Calculated properties

With PBEsol, we obtain for a neutral silver monovacancy in BaPd2Ag4 in I4/mmm (cell size N_atoms = 28) an electronic density of states near the Fermi level (within about 0.4 eV) of 0.350 states/eV per atom.
With HSEsol, we obtain for CdIn4Sb4S(11-20) in R3m (film 9.1 angstroms in thickness) a calculated energy band gap of 1.43 eV.
Calculations on Si substituting for Al (6-fold site) in Y3Pd2Al7 in R-3m (3.57% Si) with r²SCAN yield an a-axis lattice constant of 5.481 Å, a unit-cell parameter c of 25.90 Å, a mean distance between the dopant and its 6 nearest neighbours of 2.781 Å and a ΔV_atom/V_atom of -0.518 %.
With LDA, we obtain for Ba3Ta4O12 in Im-3m an electronic density of states near the Fermi level (within about 0.4 eV) of 0.173 states/eV per atom.
Calculations on a (10-10)-oriented film of Y3Sb2Te (~11 Å thick ({211} of the parent cubic lattice), outermost Y replaced by Lu) with vdW-DF-cx yield a work function Φ of 3.66 eV.
Calculations on ordered SnSi0.5Ge2.5C in Cm with PET-OMAD-S (machine-learned potential) yield a polycrystalline longitudinal elastic wave velocity vl of 4.949 km s⁻¹, a vt (polycrystal) of 2.647 km s⁻¹ and a ΘD (elastic) of 328.2 K.
Calculations on a neutral zinc-on-sodium antisite (site 1 of 2) in Na2ZnGeO4 in Pc (cell size N_atoms = 32) with r²SCAN yield an average nearest-neighbor outward relaxation at the defect site of -0.222 Å and a maximum host-atom displacement Δr_max of 0.269 Å.
With r²SCAN+rVV10, we obtain for CrRh5(010) in Cmmm (film 22.4 angstroms in thickness) a total magnetic moment per atom of 0.17 Bohr magnetons per atom.
With PBEsol, we obtain for HfGaAl(100) in P4/nmm (film 9.6 angstroms in thickness) a calculated energy band gap of 0.00 eV.
With r²SCAN, we obtain for MgZn2O3 in Pm a calculated widest band gap in the vicinity of the Fermi level of 1.895 eV and a calculated energy gap between occupied and unoccupied states of 1.895 eV. In experiments on MgZn2O3 (alloy, P63mc), the band gap is 3.99 eV (film, optical transmission).
Calculations on the (010) surface of TiCo3Al2 in Cmmm (6.1 Å film) with PBEsol yield an electronic density of states near the Fermi level (within about 0.2 eV) of 0.775 states/eV per atom and a highest spin magnetic moment among all atomic sites of 0.000 μ_B.
Calculations on a neutral yttrium monovacancy in YZnRhGe2 in I-4m2 (25-atom supercell, elemental reference states) with HSE06 (remark: doubtful: it includes the strain energy of another functional's geometry) yield an E_form of 4.58 eV.
Calculations on Ag5Se(10-10) in P-62m (film 17.5 angstroms in thickness) with r²SCAN yield a surface energy σ of 0.56 J m⁻².
Calculations on CoAg2Cu in Cm with PBEsol yield an electronic density of states near the Fermi level (within about 0.4 eV) of 0.733 states/eV per atom, an electron spin polarization in an energy window around EF of -60.25 % and a highest spin magnetic moment among all atomic sites of 1.729 μ_B.
Calculations on Fe3ZnAl4 in P4/mmm with TM (remark: doubtful) yield an electronic density of states near the Fermi level (within about 0.4 eV) of 0.669 states/eV per atom, an electron spin polarization in an energy window around EF of 4.76 % and a highest spin magnetic moment among all atomic sites of 2.010 μ_B.
With SevenNet-0 (machine-learned potential), we obtain for the (10-10) surface of Mg3N2 in P63/mmc (12.0 Å film) a surface energy σ of 1.11 J m⁻².
With PBEsol, we obtain for Y3Ru2Zn(110) in P4/mmm (film 9.6 angstroms in thickness) a work function Φ of 3.60 eV.
With MVS, we obtain for VNi(001) in P4/nmm (film 10.8 angstroms in thickness) an electronic density of states near the Fermi level (within about 0.2 eV) of 0.877 states/eV per atom, an electron spin polarization in an energy window around EF of 26.78 % and a highest spin magnetic moment among all atomic sites of 1.585 μ_B.
With HSE06, we obtain for the (10-10) surface of NbV2 in P63/mmc (8.7 Å film) an electronic density of states near the Fermi level (within about 0.2 eV) of 0.716 states/eV per atom.
With B1WC, we obtain for an arsenic dopant on a zinc site in zinc telluride (ZnTe) in P6422 (substitution level 1/12) (remark: doubtful: the run may have ended in a false, metastable or unconverged electronic or spin state) a calculated widest band gap in the vicinity of the Fermi level of 0.387 eV, a calculated energy gap between occupied and unoccupied states of 0.000 eV, a net spin magnetization integrated over the cell of 0.496 μ_B and a highest spin magnetic moment among all atomic sites of 0.138 μ_B. Experimentally, undoped ZnTe (F-43m) has a band gap of 2.26 eV (298 K).
Calculations on YZrGe(100) in I4/mmm (film 8.2 angstroms in thickness) with r²SCAN yield a surface energy σ of 1.53 J m⁻².
Calculations on Ta2Mn(001) in I4/mmm (film 4.8 angstroms in thickness) with MS-B86bl yield a calculated energy band gap of 0.00 eV.
Calculations on Sc6Ag5Sn(001) in Immm (film 7.2 angstroms in thickness) with HSE06 yield an electronic density of states near the Fermi level (within about 0.2 eV) of 0.721 states/eV per atom.
Calculations on CsPbBiCl6(11-20) in P312 (film 11.0 angstroms in thickness) with HSE06 yield a calculated energy band gap of 4.26 eV.
Calculations on a neutral Pd vacancy (site 5 of 5) in CoPd12In3 in P4/mmm (32-atom cell) with PBEsol yield an average nearest-neighbor outward relaxation at the defect site of -0.031 Å and a maximum host-atom displacement Δr_max of 0.070 Å.
Calculations on BaAuGe in P213 with BLYP yield an electronic density of states near the Fermi level (within about 0.4 eV) of 0.475 states/eV per atom.
Calculations on a 2D sheet of TlCl2Br in Cm (2 layers thick) with rVV10 (remark: doubtful) yield an ionization potential (IP) of 7.21 eV.
Calculations on a cobalt dopant on a nickel site in Ba6NiCu in P-31c (substitution level 1/4) with r²SCAN yield an a-axis lattice constant of 7.833 Å, a unit-cell parameter c of 15.06 Å, a mean distance between the dopant and its 6 nearest neighbours of 3.041 Å and a ΔV_atom/V_atom of -0.505 %.
Calculations on the (11-20) surface of AgBr3 in R-3m (4.2 Å film) with r²SCAN yield an ionization potential (IP) of 6.50 eV.
Calculations on Bi2SeO6(110) in Ccce (film 10.7 angstroms in thickness) with r²SCAN yield a surface energy σ of 0.24 J m⁻².
Calculations on a palladium dopant on a tin site in stannite silver zinc tin sulfide (substitution level 1/4) with HSE06 yield a calculated energy gap between occupied and unoccupied states of 0.000 eV.
Calculations on MgGa2 in P63/mmc with PBEsol yield an electronic density of states near the Fermi level (within about 0.2 eV) of 0.273 states/eV per atom.